orthorhombic perovskite CdSnO3: calculated and measured properties

### Band gap
| source | value | notes |
|---|---|---|
| HSEsol | 2.51 eV | calculated |
| DFT-r2SCAN | 1.62 eV | calculated |
| PBEsol+SOC | 0.87 eV | calculated |
| TPSS | 1.02 eV | calculated |
| TASK | 2.42 eV | calculated |
| GLLB-SC | 2.63 eV | calculated |
| DFT-PBEsol | 0.83 eV | calculated |
| PBE0@PBE | 3.17 eV | calculated |
| DFT (LDA) | 0.82 eV | calculated |
| DFT-PBE | 0.66 eV | calculated |
| HSE06@PBE | 2.46 eV | calculated |
| LAK | 1.57 eV | calculated |
| DFT-HSE06 | 2.57 eV | calculated |
| mBJ | 2.73 eV | calculated |
| measured | 3.0 eV | optical gap, at an unstated temperature |